Computed values

## CdHgBr4 (space group P-4m2)
LDA results
remark: without LO-TO splitting
highest zone-center phonon frequency: 198 cm⁻¹

## WGeSi (space group Cm), -4.5% uniaxial strain along [010]
r2SCAN results
density of states within about 0.4 eV of the Fermi level: 0.189 states/eV per atom
energy relative to the unstrained cell: 35.14 meV/atom
uniaxial stress, positive in tension: -17.28 GPa

## Sc2Sb2SeS3Te2, atomically thin sheet
r2SCAN results
remark: doubtful
ionization potential: 6.3 eV

## rock-salt PbS (space group Fm-3m), at 4 GPa
PBE results
bulk modulus: 70 GPa
observed: PbS (galena, Fm-3m) at ambient pressure: bulk modulus 58.6 GPa (single crystal, 298 K, adiabatic)

## klockmannite CuSe (space group P63/mmc), +3% biaxial strain in the (0001) plane, other dimensions held
PBEsol results
density of states within about 0.4 eV of the Fermi level: 0.390 states/eV per atom
energy relative to the unstrained cell: 21.64 meV/atom
mean in-plane stress, positive in tension: 5.603 GPa

## CaCdHg6S8 (space group #111), at 4 GPa
PBE results
volume: 26 Å³ per atom

## ordered ZrS1.5Se0.5, atomically thin sheet
PBEsol results
remark: doubtful
ionization potential: 6.2 eV

## BaCaZr2O6 (space group #225)
PBEsol results
formation energy: -3.3 eV per atom

## Sc3InN4 (space group P4/mmm)
PET-OMat-S (machine-learned potential) results
formation energy: -1.4 eV per atom

## LiAg3Pd2H4 (space group #38), uniaxial strain ε = -1% along [100]
PBE results
density of states within about 0.2 eV of the Fermi level: 0.135 states/eV per atom
energy relative to the unstrained cell: 0.233 meV/atom
uniaxial stress, positive in tension: -0.539 GPa

## Li7BiO6 (space group #146)
PBEsol results
bulk modulus: 83 GPa

## MnTe (space group #225), (111) plane strained biaxially by +1.5%
r2SCAN results
remark: not the ground state
density of states at the Fermi level: 0.360 states/eV per atom
mean Fermi velocity: 6.258 10⁵ m/s
spin polarisation near the Fermi level: 17.31 %
largest spin moment on one atom: 4.408 μB
observed: unstrained MnTe (P63/mmc): ordered moment 4.62 μB (single crystal, for Mn, 2 K, single-crystal neutron diffraction)

## CdI2-type HfSe2, (0001) plane strained biaxially by +1%
GW (G0W0 from PBEsol) results
theoretical band gap: 0.9 eV
observed: unstrained HfSe2 (P-3m1): band gap 1.1 eV

## AlN, atomically thin sheet, uniaxial Δa/a_0 = -0.8%, with a the shortest lattice vector
PBE0@PBE results
electron affinity: 1.8 eV

## AuIn (space group #221)
rSCAN results
remark: doubtful
mean Fermi velocity: 10.74 10⁵ m/s

## ordered Ge0.25Si0.75 (space group #160), (0001) plane strained biaxially by +1.5%
PET-OMat-S (machine-learned potential) results
remark: without LO-TO splitting
highest zone-center phonon frequency: 470 cm⁻¹
observed: Ge0.25Si0.75 (diamond-type random alloy, Fd-3m): highest zone-centre phonon 502 cm⁻¹ (film, 300 K, Raman scattering)

## MnZnSe2 (space group C2/m)
PBEsol results
formation energy: -0.3 eV per atom

## K2TaBiO6 (space group Fm-3m)
LDA results
remark: doubtful
mean electronic relative permittivity: 5.667
long-wavelength refractive index (mean over directions): 2.381

## MnPS3 (space group #12), uniaxial strain ε = +2.25% along [010]
r2SCAN results
net magnetic moment: 0.0 μB per atom

## Fe2PtCo (space group #47), constrained to the Fe2PtPd lattice
PBE results
net magnetic moment: 1.9 μB per atom

## Ba2ZrSnO6 (space group #123), uniaxial strain ε = -1% along [110]
MACE-MPA-0 (machine-learned potential) results
volume: 15 Å³ per atom

## cubic antiperovskite Ba3NAs
WC results
theoretical band gap: 0.0 eV

## RuNi (space group #123)
PBEsol results
density of states within about 0.2 eV of the Fermi level: 1.355 states/eV per atom
mean Fermi velocity: 3.751 10⁵ m/s

## MgCdGa4O8 (space group F-43m)
HSE06 results
theoretical smallest direct gap: 3.996 eV